- Sb2AsS2 (C2/m, no. 12), (10-1) surface, outermost layer S, subsurface Sb and As, from the bulk band edges: hybrid DFT (HSE06) electron affinity 4.49 eV
- antiperovskite Sc3InN: DFT (r2SCAN) V/N 17.7 A^3/atom; vs expt.: volume 17.60 Å³/atom (diffraction)